Computed values

Calculations on LiC in Immm (under 4 GPa pressure) with HSE06@PBE yield a calculated smallest direct gap of 4.436 eV. Calculations on LiI in P63mc with PBE0 yield a calculated smallest direct gap of 6.155 eV. As measured, LiI (P63mc) has an optical gap of 6.12 eV (film, exciton spectrum). Calculations on CdZnSe2 in P3m1 with GGA-PBE yield a calculated smallest direct gap of 0.645 eV. As measured, CdZnSe2 (alloy, F-43m) has a band gap of 2.1 eV (experimental value quoted from Adachi's 2009 compilation). Calculations on K3OI in Pm-3m with HSE yield a calculated smallest direct gap of 2.341 eV. With GGA-PBEsol, we obtain for InAl2BN4 in P-42m ([001] axis strained uniaxially by -2%) a calculated smallest direct gap of 1.922 eV. Calculations on α-GeTe (biaxially strained by +2.4% in the (0001) plane) with LDA yield a calculated smallest direct gap of 0.453 eV. Calculations on InScN2 in P-4m2 with GGA-PBEsol yield a calculated smallest direct gap of 1.917 eV. Calculations on cubic BAs in F-43m (biaxially strained by +0.8% in the (111) plane) with PBE0 yield a calculated smallest direct gap of 4.739 eV. Experimentally, unstrained BAs (F-43m) has a smallest direct gap of 4.12 eV (298 K, ellipsometry). With GW (G0W0 from PBE), we obtain for moissanite-6H (SiC) (P63mc configuration 2 prior to optimization) a calculated smallest direct gap of 4.064 eV. In the lab, SiC (3C, F-43m) shows a smallest direct gap of 5.8 eV (X5v-X1c critical point transition, assigned with band calculation, reflectivity). With HSE, we obtain for AlB3N4 in P-43m ([110]–[001] shear strain: +3.38%) a calculated smallest direct gap of 4.760 eV. Calculations on antifluorite Rb2S with r²SCAN yield a calculated smallest direct gap of 2.745 eV. Calculations on LiF ((111) biaxial strain, ε∥ = +2%, ε⊥ = 0) with GGA-PBEsol yield a calculated smallest direct gap of 8.666 eV. Measurements on unstrained LiF (Fm-3m) find a band gap of 13.7 eV (single crystal, optical absorption).